Calculated properties

## LaZnNS (P63mc)
r²SCAN+rVV10 results
cell volume per atom: 19 Å^3/atom

## Ta2WC3 (P6_3/mmc), no spin
r2SCAN meta-GGA results
cell volume per atom: 11 Å^3/atom

## CaBeSbH (P3m1)
GGA-PBE results
cell volume per atom: 17 Å^3/atom

## Ba4MnO5 (Immm)
r²SCAN+U results
cell volume per atom: 19 Å^3/atom

## Rb2LiGaF6 (P-6m2)
r2SCAN meta-GGA results
cell volume per atom: 15 Å^3/atom
measured: Rb2LiGaF6 (R-3m): volume 14.17 Å³/atom (diffraction)

## Mn2NiBe3 (P6_3/mmc)
GGA-PBE results
cell volume per atom: 10 Å^3/atom

## LuAgTe2 (P3m1)
vdW-DF-cx results
cell volume per atom: 30 Å^3/atom

## CsMn2Be2As3 (R-3m)
r²SCAN+rVV10 results
cell volume per atom: 21 Å^3/atom

## LiAuS (Fddd)
GGA-PBE results
cell volume per atom: 19 Å^3/atom
measured: volume 18.69 Å³/atom (153 K, diffraction)

## BaRu2S2 (I4/mmm)
r2SCAN meta-GGA results
cell volume per atom: 19 Å^3/atom

## Y2NiGe2 (C2/m)
r2SCAN meta-GGA results
cell volume per atom: 20 Å^3/atom

## MgV2O3 (C2/m)
r²SCAN+rVV10 results
cell volume per atom: 10 Å^3/atom

## HfTiGe (I4/mmm)
r2SCAN meta-GGA results
cell volume per atom: 18 Å^3/atom

## trisodium niobate (Na3NbO4) (Pmn2_1)
r2SCAN meta-GGA results
cell volume per atom: 16 Å^3/atom
measured: Na3NbO4 (C2/m): volume 12.16 Å³/atom (20 K, diffraction)

## HfTaReNi (F-43m)
r2SCAN meta-GGA results
cell volume per atom: 16 Å^3/atom

## HfIr3B4 (P6_3/m)
GGA-PBE results
cell volume per atom: 11 Å^3/atom
measured: volume 10.75 Å³/atom (diffraction)